Calculated properties

At the DFT (r2SCAN) level, AlRe (space group No. 221) shows a volume of 14.1 Å³ per atom.

At the r2SCAN+rVV10 level, CdPd2Te3 (space group No. 164) shows a volume of 24.2 Å³ per atom.

At the HSEsol level, BBe2PS6 (space group No. 5) shows a volume of 15.9 Å³ per atom.

According to DFT (PBE), Br4Hf (space group No. 13) (NM calculation) has a volume of 41.8 Å³ per atom.

At the DFT (r2SCAN) level, ordered Zr1.5Ti0.5Rh (space group No. 42) shows a volume of 19.1 Å³ per atom.

According to DFT (PBE), Cu2DyMg (space group No. 225) has a volume of 18.4 Å³ per atom.

At the r2SCAN+rVV10 level, BaO8P2Sr2 (space group No. 166) shows a volume of 13.2 Å³ per atom.

According to optB86b-vdW, F4Sn (space group No. 139) has a volume of 13.4 Å³ per atom. Experiment gives it a volume of 13.01 Å³/atom (diffraction).

According to HSE06+D3, AlBrSe (space group No. 58) has a volume of 27.4 Å³ per atom.

At the DFT (PBE) level, Cl2Hg2Se2Zn (space group No. 24) shows a volume of 29.1 Å³ per atom.

At the DFT (r2SCAN) level, CuSO4 (space group P4/n) shows a volume of 14.0 Å³ per atom. In experiments on CuSO4 (Pnma), the volume is 11.30 Å³/atom (diffraction).

According to DFT (PBE), CaPd2O4 (space group Cmcm) (no spin) has a volume of 11.8 Å³ per atom.

At the DFT (PBE) level, elpasolite Rb2KAlF6 (space group Fm-3m) shows a volume of 17.2 Å³ per atom.

At the DFT (r2SCAN) level, RbBi3O4Cl2 (space group Amm2) shows a volume of 20.7 Å³ per atom.

At the DFT (r2SCAN) level, ReRuSiP (space group P21) shows a volume of 13.6 Å³ per atom.

At the r2SCANh level, weberite-type La3O7Ta shows a volume of 14.9 Å³ per atom.